Simulation summary

crystal  symmetry  case  functional  remark  top zone-centre optical mode [cm-1]  experiment
trigonal Zr2SnPtSe8  P3m1  -  rVV10  without LO-TO splitting  242  -
tetragonal MoPt3  I4/mmm  -  SevenNet-0 (machine-learned potential)  without LO-TO splitting  111  -
trigonal Nb2TiSiC4  P3m1  uniaxial strain ∥ [11-20]: +2.4%  SevenNet-l3i5 (machine-learned potential)  without LO-TO splitting  774  -
tetragonal In2Al2SbAs3  P-4m2  uniaxial strain ∥ [001]: -1.5%  DFT (LDA)  without LO-TO splitting  352  -
tetragonal Ta2Pb  I4/mmm  ε_biax = -3.6% in the (110) plane, all other strains zero  DFT (LDA)  without LO-TO splitting  192  -
HfIrAl  F-43m  -  DFT-r2SCAN  without LO-TO splitting  248  -
pyrochlore lutetium titanate  -  (001)-plane biaxial strain: -0.5%  DFT-PBEsol  without LO-TO splitting  794  -
tetragonal InGaAsP  P-4m2  uniaxial strain ∥ [001]: +0.75%  DFT-PBEsol  without LO-TO splitting  340  -
PbGeTe4  I422  +1% biaxial strain in the (001) plane, other dimensions held  DFT (LDA)  without LO-TO splitting  160  -
Zr4RuCu  Cmmm  -1% biaxial strain in the (100) plane  PET-OMAD-S (machine-learned potential)  without LO-TO splitting  224  -
monoclinic Tl2SnCd2Te4  C2/m  -  PET-OMAD-S (machine-learned potential)  without LO-TO splitting  153  -
hexagonal CaAuAs  P-6m2  -  optB88-vdW  without LO-TO splitting  177  -
CaIn2S3O  Cm  on the lattice of CaBi2S3O  SevenNet-l3i5 (machine-learned potential)  without LO-TO splitting  397  -
WZn2Ga  P4/mmm  -  DFT-HSE06  without LO-TO splitting  228  -
monoclinic bismuth sulfoiodide (BiSI)  P2_1/m  fixed BiSBr cell  r2SCAN+D3(BJ)  without LO-TO splitting  268  BiSI (Pnma): highest zone-centre phonon 284 cm⁻¹ (film, Raman)
rhombohedral Ag2CaSnCl6  R3  -  PBE0  without LO-TO splitting  229  -
monoclinic K3Sc3Se2STe3  Cm  -  DFT-r2SCAN  without LO-TO splitting  273  -
tetragonal CaSc2Se4  I422  -  DFT-r2SCAN  without LO-TO splitting  331  -
Rb2NaInI4  P2/m  -  DFT-PBEsol  without LO-TO splitting  115  -
Au2AsPO8  C2  +3.6% uniaxial strain along [010]  DFT-PBEsol  without LO-TO splitting  1010  -
monoclinic Ag2LaYSe4  P2/m  -  MACE-MPA-0 (machine-learned potential)  without LO-TO splitting  174  -
zincblende boron arsenide  -  at 6 GPa  DFT-PBEsol  without LO-TO splitting  718  BAs (zinc blende, F-43m) at ambient pressure: highest zone-centre phonon 697.7 cm⁻¹ (single crystal, Raman spectroscopy)
hexagonal Zr3NiAgCuAl3  P-6  -  PET-OMat-S (machine-learned potential)  without LO-TO splitting  316  -
rock-salt PbSe  Fm-3m  +1.2% biaxial strain in the (110) plane  DFT-PBEsol  without LO-TO splitting  54  unstrained PbSe (Fm-3m): zone-centre TO phonon 44 cm⁻¹ (300 K)